DFT results

Compound  Space group  System  Functional  Remark  Result  experimental value
tetragonal ScPt6Cd  P4/mmm  -  optB88-vdW  -  near-Fermi-level density of states (DOS, window half-width ≈ 0.2 eV) 0.850 states/eV per atom  -
monoclinic SrMgO4  C2  +1.5% biaxial strain in the (100) plane, other dimensions held  RS-DDH  -  calculated direct gap Eg,dir 6.450 eV; median energy of optical transitions 12.97 eV  -
orthorhombic Cd4SeSPo2  Ama2  -  PBEsol  -  polycrystalline transverse sound velocity 1.387 km s⁻¹; Debye temperature ΘD from the average sound velocity 147.6 K  -
tetragonal NbCu2Co  P4/mmm  -  SCAN+rVV10  -  volume per atom 12.6 Å³/atom  -
orthorhombic MnGeO2  Cmc21  +2% biaxial strain in the (010) plane, other dimensions held  LDA+U  -  magnetization M 0.00 μB/atom  -
monoclinic IrPb2  C2/m  -  PBEsol  -  volume per atom 22.8 Å³/atom  -
tetragonal CuAl2AsSe2  I-4m2  -  PET-MAD-S 1.6 (machine-learned potential)  without LO-TO splitting  highest-frequency Γ mode without LO–TO splitting 396 cm⁻¹  -
hexagonal Co7Ni  P-6m2  -  MACE-MPA-0 (machine-learned potential)  -  bulk modulus B0 208 GPa  -
monoclinic VPd6Au2  C2/m  +3% shear strain between [001] and [010]  r²SCAN  -  calculated band gap 0.00 eV  -
tetragonal Mn2Fe3Pd2Ni3  P4/mmm  -  PBEsol  -  magnetization M 1.79 μB/atom  -
Mo2VSe2Te4  P3m1  +2% biaxial strain in the (0001) plane, other dimensions held  PBEsol+DMFT  -  maximum PM-phase persistent d-shell moment 0.805 Bohr magnetons; highest instantaneous on-site magnetic moment of the d electrons 1.945 Bohr magnetons; quasiparticle mass enhancement factor m*/mb 1.678  -
hexagonal MoSTe  P63mc  -  rev-vdW-DF2  -  bulk modulus B0 52 GPa  -
trigonal BiSb5Te9  P3m1  on the lattice of InSb5Te9  LDA  doubtful: the gap is so narrow that the bands may be crossed or inverted  calculated direct gap Eg,dir 0.051 eV  -
ScAl2C6  P6/mmm  on the lattice of ScAl2B6  r²SCAN  -  near-Fermi-level density of states (DOS, window half-width ≈ 0.2 eV) 0.351 states/eV per atom  -
rutile MgF2  -  -  r2SCAN+D3(BJ)-ATM  -  calculated direct gap Eg,dir 8.070 eV  band gap = 12.4 eV (reflectance)
tetragonal TiNi2Pt  P4/mmm  -  r²SCAN  -  near-Fermi-level density of states (DOS, window half-width ≈ 0.2 eV) 0.289 states/eV per atom; average band velocity magnitude at EF 2.618 10⁵ m/s; Voigt–Reuss–Hill shear modulus 115.3 GPa; Hill Young's modulus EH 295.8 GPa; stiffness matrix element C11 347.6 GPa; stiffness matrix element C12 175.7 GPa  -
tetragonal Ru4CuGa5  P4/mmm  -  PET-MAD-S 1.6 (machine-learned potential)  -  volume per atom 13.4 Å³/atom  -
trigonal Co3Pd2Ni3  P3m1  -  HSE06  -  calculated band gap 0.00 eV  -
Zr2AuZn3  R-3m  -  SOGGA11  -  volume per atom 17.9 Å³/atom  -
tetragonal Hf2VIn  P4/mmm  -  SevenNet-l3i5 (machine-learned potential)  doubtful: it relaxed to a cell whose proportions differ from the given one's by over 8%  volume per atom 19.6 Å³/atom  -
LaBiO4  C2/c  +1% uniaxial strain along [010]  HSE06  -  unit-cell edge length a 7.423 Å; b-axis lattice constant 11.70 Å; c 5.299 Å; crystallographic density Dx 7.709 g/cm^3; average nearest-neighbour interatomic distance 2.098 Å; shortest Bi–neighbor distance in the first coordination shell 2.018 Å  -
trigonal CaTiSeO6  P312  -  RPA@r2SCAN  -  formation energy -2.19 eV atom⁻¹  -
CoZn2Se2O9  P21/m  -  PBE+U  -  formation energy -1.34 eV atom⁻¹  -
tetragonal Ba2CdN2  I4/mmm  +1% uniaxial strain along [110], other dimensions held  r²SCAN  doubtful  average electron effective mass 0.72 m_e  -
monoclinic Sc4AsS4  C2/m  -  PET-OMAD-S (machine-learned potential)  -  Voigt–Reuss–Hill shear modulus 45.36 GPa; Hill Young's modulus EH 111.4 GPa; Poisson's ratio (Hill) 0.228; longitudinal wave velocity of the polycrystalline aggregate 5.997 km s⁻¹; polycrystalline transverse sound velocity 3.560 km s⁻¹; Debye temperature ΘD from the average sound velocity 434.2 K  -
Tl2RuCl2Br4  C2/m  -  HSE06  -  highest spin moment of any atom 1.623 Bohr magnetons  -
CoNiP  P4/nmm  +1.5% biaxial strain in the (100) plane  PBEsol  -  strain energy 4.849 meV atom⁻¹; average in-plane stress (σxx + σyy)/2 (tensile > 0) 4.910 GPa  -
tetragonal LuIrFeB2  I-4m2  -  PBEsol  -  near-Fermi-level density of states (DOS, window half-width ≈ 0.2 eV) 0.677 states/eV per atom  -
tetragonal AuIn2  I4/mcm  -  LDA  -  calculated band gap 0.00 eV  AuIn2 (Fm-3m): band gap = 0 eV (a metal, no gap)
orthorhombic SrRuAl2  Cmcm  -  PBEsol  without LO-TO splitting  highest-frequency Γ mode without LO–TO splitting 331 cm⁻¹  -
rhombohedral SrNiCl6  R-3  -  PET-OMAD-S (machine-learned potential)  -  stiffness matrix element C11 36.86 GPa; stiffness matrix element C12 25.19 GPa; stiffness matrix element C13 22.84 GPa; stiffness matrix element C33 51.50 GPa; stiffness matrix element C44 11.82 GPa  -
trigonal SnGeSi4  P3m1  -  r²SCAN  -  unit-cell edge length a 4.006 Å; c 19.67 Å; crystallographic density Dx 3.689 g/cm^3; average nearest-neighbour interatomic distance 2.401 Å  -